First-principles data

When Pd12In3Sn [P4/mmm] is calculated with GGA-PBEsol, the cell volume per atom is 15.7 Å³ per atom.
We ran r2SCAN meta-GGA on YAuO2 [P63/mmc] and found that its cell volume per atom is 16.5 Å³ per atom.
When Cd5Zn2Se7 [R3m] (+1.5% biaxial strain in the (0001) plane) is calculated with SevenNet-0 (machine-learned potential), the cell volume per atom is 28.6 Å³ per atom.
Measurements on GeS2 (I-42d) find a volume of 22.88 Å³/atom (diffraction). We ran r2SCAN+D3(BJ) on GeS2 [P4_2/nmc] and found that its cell volume per atom is 22.2 Å³ per atom.
We ran PET-OMat-S (machine-learned potential) on Be8HfTa3 [Fmmm] and found that its cell volume per atom is 11.8 Å³ per atom.
We ran rev-vdW-DF2 on Sn4TiS4Se6 [P3m1] and found that its cell volume per atom is 24.2 Å³ per atom.
We ran HISS on Ni7Pd9 [I4/mmm] (remark: doubtful: it relaxed to a cell whose proportions differ from the given one's by over 8%) and found that its cell volume per atom is 14.0 Å³ per atom.
We ran GGA-PBEsol on CaRhFeGe2 [I-4m2] and found that its cell volume per atom is 16.9 Å³ per atom.
We ran HSE06+D3 on LiTlO [C2/m] and found that its cell volume per atom is 16.2 Å³ per atom.
When arsenopyrite-type FeAsSe is calculated with GGA-PBEsol, the cell volume per atom is 15.4 Å³ per atom.
We ran WC on YLuN2 [P-3m1] and found that its cell volume per atom is 13.7 Å³ per atom.
Experiment gives GaSe (P63/mmc) a volume of 24.24 Å³/atom (diffraction). We ran rev-vdW-DF2 on GaSe [Pnnm] and found that its cell volume per atom is 23.4 Å³ per atom.